DFT results

formula  space group  functional  electronic permittivity by r2SCAN  expt.
CdAlSbS  #29  r2SCAN meta-GGA  7.73  -
Ag2SiSe3  Cmc21  r2SCAN meta-GGA  7.51  -
beta-gallia  -  r2SCAN meta-GGA  3.77  electronic permittivity 3.6 (β)
CdSnAsP  #9  r2SCAN meta-GGA  12.30  -
B3 zinc(II) oxide  -  r2SCAN meta-GGA  4.53  ZnO (wurtzite, P63mc): electronic permittivity 3.75
MgGa₂GeN₄  #31  r2SCAN meta-GGA  5.04  -
Ga7Te10  R32  r2SCAN meta-GGA  8.57  -
wolframite-type MgMoO4  P2/c  r2SCAN meta-GGA  4.49  -
K₂ZnTe₂  #72  r2SCAN meta-GGA  4.54  -
HgGa₄As₄Se  #160  r2SCAN meta-GGA  12.05  -
ullmannite-type BiIrSe  -  r2SCAN meta-GGA  20.94  -
InGa₂N₃  #36  r2SCAN meta-GGA  5.96  InGa2N3 (alloy, P63mc): electronic permittivity 5.48 (film, NIR-UV spectroscopic ellipsometry)
BaGa2As2  P21/c  r2SCAN meta-GGA  11.41  -
BaLaGaO4  P212121  r2SCAN meta-GGA  4.04  -
Ca5Al2Sb6  Pbam  r2SCAN meta-GGA  11.69  -
Cd₄SiSe₆  #9  r2SCAN meta-GGA  6.60  -
GeSiO₄  #82  r2SCAN meta-GGA  2.39  -
MgCdO₂  #166  r2SCAN meta-GGA  4.15  -
copper zinc silicon selenide  #121  r2SCAN meta-GGA  8.41  -
BaAs₂S₄  #9  r2SCAN meta-GGA  5.89  -
In₂TeSe₄  #87  r2SCAN meta-GGA  9.05  -
AgMgGaSe₃  #20  r2SCAN meta-GGA  6.14  -
defect chalcopyrite mercury gallium telluride  -  r2SCAN meta-GGA  10.01  -
Li₂SrGeS₄  #121  r2SCAN meta-GGA  4.54  -